Formula  Space group  Case  Functional  Remark  Result  measured
TiIrAg₂  P4/mmm  -  r²SCAN  -  net magnetic moment μ 0.20 μ_B/atom  -
Ta₂ZrWC₃  R3m  -  SCAN  doubtful: it includes the strain energy of another functional's geometry  heat of formation -0.51 eV/atom  -
MgSnF6  R-3  -  HSE06  -  calculated E_g (direct) 5.926 eV  -
PbAt₂  P6₃mc  -  rVV10  -  direction-averaged hole mass m_h (harmonic mean) 0.376 m0; polycrystalline shear modulus in the Voigt-Reuss-Hill approximation 7.28 GPa; Hill-averaged Young's modulus 19.21 GPa; elastic tensor component C11 26.32 GPa; elastic tensor component C12 13.19 GPa; elastic tensor component C13 13.51 GPa  -
La₂Pd₂O₅  P4₂/m  sheared by +4.5% between the [001] and [110] axes  PBEsol  -  static relative permittivity 18.8  -
Nb₂VMn  Fm-3m  -  HSE06  doubtful: a missing or small moment may come from starting with too little spin, or none; without LO-TO splitting  top zone-centre optical mode 280 cm⁻¹  -
Cs₂BrClF₂  I4mm  -  LDA  -  volume 25.8 A^3/atom  -
Fr₄SeS₅  Cm  -  r²SCAN+D3(BJ)-ATM+SOC  doubtful  direction-averaged hole mass m_h (harmonic mean) 3.181 m0  -
GeTiO₃  R-3  -  PET-MAD-S 1.6 (machine-learned potential)  -  volume 14.0 A^3/atom  -
LiAgAl₂Se₄  I-42m  sheared by +5.4% between the [110] and [001] axes  HSE06  -  calculated E_g (direct) 2.581 eV  -
Nb₂Ge₃  I4/mmm  -  PET-OMat-S (machine-learned potential)  -  heat of formation -0.19 eV/atom  -
TaCu₃  Fm-3m  -  PET-MAD-S 1.6 (machine-learned potential)  -  frequency of the lowest Γ-point optical mode (negative values denote imaginary frequencies) 154.4 cm⁻¹  -
CaCo₂O₆  P-31m  -  PET-OMat-S (machine-learned potential)  -  frequency of the lowest Γ-point optical mode (negative values denote imaginary frequencies) 168.7 cm⁻¹  -
NaAgGa₂S₂Te₂  C2  keeping the NaAgAl₂S₂Te₂ lattice  r²SCAN  -  frequency of the lowest Γ-point optical mode (negative values denote imaginary frequencies) 34.07 cm⁻¹; average electronic part of the relative permittivity 6.553; directionally averaged long-wavelength refractive index 2.560  -
EuAgSeF  P4/nmm  +2% uniaxial strain parallel to [110]  r²SCAN  -  frequency of the lowest Γ-point optical mode (negative values denote imaginary frequencies) 40.52 cm⁻¹  -
LiHfPdAl  F-43m  -  HSE06  -  calculated VBM–CBM gap 1.09 eV  -
PbNb₂O₆  C2/m  -  AM05  -  heat of formation -2.41 eV/atom  -
LaInSiSn  Pmmm  keeping the LaInGaSn lattice  HSE06  doubtful  Fermi velocity averaged over the Fermi surface 7.667 10⁵ m/s  -
Pb₃O₄  Pbam  -  r²SCAN  -  unit-cell edge length a 6.953 Å; b 9.947 Å; c-axis lattice parameter 3.449 Å; mass per unit volume 9.544 g/cm3; average nearest-neighbor distance 2.227 Å  Pb3O4 (minium, P42/mbc): density = 9.07 g/cm³ (298 K)
InGaB₂As₄  Amm2  -  HSE06  -  calculated E_g (direct) 0.747 eV; direction-averaged hole mass m_h (harmonic mean) 0.171 m0  -
PtAg₃  P4/mmm  -  HSE06  -  density of states within about 0.2 eV of the Fermi energy 0.290 states/eV per atom; Fermi velocity averaged over the Fermi surface 10.79 10⁵ m/s  -
SrSn2Sb2  C2/m  -  r²SCAN  -  volume 32.8 A^3/atom  -
KCdSbBr₃Cl₃  P1  -  LAK  doubtful: it includes the strain energy of another functional's geometry  energy relative to the composition-weighted average of KCdSbCl₆ and KCdSbBr₆ in their P312 forms -1.995 meV atom⁻¹  -
ScNbO4  C2/m  +1.6% biaxial strain in the (001) plane  GW (G0W0@PBEsol)  -  calculated VBM–CBM gap 5.06 eV  ScNbO4 (P2/c): optical gap = 4.8 eV (from a fit with excitons, not a Tauc plot, at room temperature, by diffuse reflectance, on a powder)